Calculated properties

With DFT (LDA), we obtain for AlP$_3$N$_4$ in Pmm2 a lowest optical phonon at the zone centre (negative if imaginary) of -403.3 cm⁻¹.
Calculations on chromium orthoniobate in I$\bar{4}$m2 (+3% (001) biaxial strain) with DFT-PBEsol yield a net magnetic moment of 0.50 μB/atom.
Calculations on Gd2AuSn4 in P-4m2 with SevenNet-0 (machine-learned potential) (remark: without LO-TO splitting) yield a highest zone-center phonon frequency of 137 cm-1.
With vdW-DF-cx, we obtain for an isolated sheet of gallium monoselenide a mean in-plane Young's modulus of the sheet of 71.02 N/m.
With DFT (LDA), we obtain for a freestanding sheet of Zr4SSeTe6 a calculated band gap of 0.00 eV.
With DFT-PBEsol, we obtain for Pb$_3$CdSe$_4$ in C2/m (+3% equibiaxial strain in (100), other strain components zero) an energy relative to the unstrained cell of 16.82 meV/atom and a mean in-plane stress, positive in tension of 3.212 GPa.
With revPBE, we obtain for T′-La$_2$PdO$_4$ (pressurized to 2 GPa) a volume of 15.2 Å³/atom. Experiment gives La2PdO4 (I4/mmm) at ambient pressure a volume of 14.82 Å³/atom (diffraction).
With DFT-PBE, we obtain for beta-trisilicon tetranitride in P6$_3$/m (+1.5% (0001) biaxial strain) a static dielectric constant of 8.3. Measurements on unstrained Si3N4 (β, P63/m) find a static permittivity of 7.9 (ceramic, 298 K).
Calculations on Ni$_2$PtPd in C2/m (-1% (001) biaxial strain) with DFT-PBEsol yield a calculated band gap of 0.00 eV.
Calculations on barium zirconium oxide in I4/mcm ([001] axis strained uniaxially by -1.5%) with rigid-ion Morse (force field) (remark: doubtful) yield a volume of 14.6 Å³/atom. Experiment gives unstrained BaZrO3 (Pm-3m) a volume of 14.73 Å³/atom (diffraction).
Calculations on γ-dicobalt silicate ([001] axis strained uniaxially by -2%) with DFT-PBE yield a density of 5.173 g/cm³, a mean distance to the nearest neighbour of 1.775 Å, a shortest distance from Co to its first shell of neighbours of 2.063 Å, a longest distance from Co to its first shell of neighbours of 2.112 Å and a mean transverse strain of 0.679 %. Experimentally, unstrained Co2SiO4 (spinel, Fd-3m) has a density of 5.17 g/cm³.
Calculations on Sn2CGe in R3m with PET-MAD-S 1.6 (machine-learned potential) yield a bulk modulus of 72 GPa.